{"formula": "tetragonal SrMgVO4", "sg": "I4mm", "xc": "PET-OMat-S (machine-learned potential)", "remark": "doubtful: it relaxed to a cell whose proportions differ from the given one's by over 8%; without LO-TO splitting", "highest zone-center phonon frequency [cm-1]": 767}
{"formula": "hexagonal Mn6IrPd", "sg": "P-6m2", "case": "uniaxially strained by +0.8% along [0001]", "xc": "DFT (PBE)", "volume [Å³/atom]": 11.8}
{"formula": "tetragonal Ba2TiPbO6", "sg": "P4/mmm", "xc": "MACE-MPA-0 (machine-learned potential)", "bulk modulus [GPa]": 132}
{"formula": "rhombohedral PbAl2B2O7", "sg": "R32", "xc": "r²SCAN+rVV10", "hole mass (harmonic mean over directions) [m_e]": 2.913}
{"formula": "hexagonal Ti3Co3Ge2Si", "sg": "P-6", "case": "pressure: 12 GPa", "xc": "DFT (r2SCAN)", "density of states within about 0.2 eV of the Fermi level [states/eV per atom]": 0.641}
{"formula": "orthorhombic Ti3Mo3Al4", "sg": "Amm2", "xc": "PET-MAD-S 1.6 (machine-learned potential)", "shear modulus (Hill average) [GPa]": 105.1, "Young's modulus (Hill average) [GPa]": 255.4}
{"formula": "cubic BaSnO3", "sg": "Pm-3m", "case": "started as R3m", "lab value": "volume 13.87 Å³/atom (diffraction)", "xc": "MACE-MPA-0 (machine-learned potential)", "volume [Å³/atom]": 14.7}
{"formula": "MgZnO2", "sg": "Cmmm", "case": "+1.6% biaxial strain in the (001) plane", "xc": "vdW-DF-cx+U", "energy relative to the unstrained cell [meV/atom]": 2.353, "mean in-plane stress, positive in tension [GPa]": 2.231}
{"formula": "trigonal Ge3SiC2", "sg": "P3m1", "xc": "DFT (PBEsol)", "volume [Å³/atom]": 16.5}
{"formula": "tetragonal InGaAl2N4", "sg": "P-42m", "case": "uniaxially strained by +0.8% along [001]", "xc": "DFT (PBEsol)", "energy relative to the unstrained cell [meV/atom]": 0.317, "uniaxial stress, positive in tension [GPa]": 1.151}
{"formula": "tetragonal HfTiZr2O8", "sg": "I-42m", "case": "uniaxially strained by +1.5% along [001]", "xc": "GLLB-SC", "computed smallest direct gap [eV]": 5.886}
{"formula": "rhombohedral LiBiSn2O6", "sg": "R3", "xc": "HSE06@PBE", "computed band gap [eV]": 3.01}
{"formula": "orthorhombic silicon(IV) selenide (SiSe2)", "sg": "Ibam", "case": "biaxially strained by -0.75% in the (100) plane", "xc": "DFT (LDA)", "energy relative to the unstrained cell [meV/atom]": 0.607, "mean in-plane stress, positive in tension [GPa]": -0.498}
{"formula": "Ag", "sg": "Fm-3m", "case": "-3% uniaxial strain along [110]", "lab value": "unstrained Ag (Fm-3m): density 10.5 g/cm³ (bulk)", "xc": "DFT (PBEsol)", "density [g/cm³]": 10.88, "mean distance to the nearest neighbour [Å]": 2.779, "shortest distance from Ag to its first shell of neighbours [Å]": 2.779, "longest distance from Ag to its first shell of neighbours [Å]": 2.878, "mean transverse strain [%]": 1.078}
{"formula": "Ga3AlN4", "sg": "Pm", "case": "+1.5% shear strain between [010] and [001]", "xc": "DFT (LDA)", "hole mass (harmonic mean over directions) [m_e]": 0.577}
{"formula": "4Hc-tantalum(IV) selenide", "sg": "P6_3mc", "xc": "PW91", "remark": "doubtful", "density of states within about 0.4 eV of the Fermi level [states/eV per atom]": 0.656}